Crystal, Symmetry, Case, Theory, Volume [Å³/atom], measured
CsCl-type CuPd, -, -, DFT (PBEsol), 13.0, volume = 13.34 Å³/atom (diffraction)
PdNbTi2, "Fm-3m, #225", -, r2SCAN+SOC, 16.0, -
W2AuPd3, Pmm2, +2.4% uniaxial strain along [001], r2SCAN+D3(BJ)+SOC, 15.1, -
TlPt5, "Cmmm, #65", -, DFT (r2SCAN), 16.3, -
C14 ZrAl2, P63/mmc, -, hybrid DFT (HSE06), 17.5, -
In2S3, "C2/m, #12", -, hybrid DFT (HSE06), 23.2, In2S3 (R-3c): volume = 21.83 Å³/atom (diffraction)
AuScGe, "F-43m, #216", -0.8% uniaxial strain parallel to [111], DFT-LDA, 19.2, unstrained AuScGe (P63mc): volume = 18.34 Å³/atom (diffraction)
SnAg2MgSe4, "I-42m, #121", -, DFT (PBEsol), 26.8, -
V2Ta, "I4/mmm, #139", -, r2SCAN+SOC, 14.9, V2Ta (Fd-3m): volume = 15.29 Å³/atom (diffraction)
Sn2AgTe3, "Immm, #71", +3% uniaxial strain parallel to [010], DFT (PBEsol), 28.6, -
Mn2RuGa3, P4/mmm, -, r2SCAN+rVV10, 14.0, -
stannite ZnCu2GeTe4, -, -3% uniaxial strain parallel to [110], DFT (PBEsol), 26.3, -
GaMo2C MAX phase, -, -, DFT (r2SCAN), 13.2, -
Zn5Cd3O8, "P3m1, #156", -, SOGGA, 13.3, -
RbBrF, "I4/mmm, #139", -, DFT (r2SCAN), 26.7, -
Mn4NiCo3, "Im-3m, #229", -, DFT-LDA, 10.8, -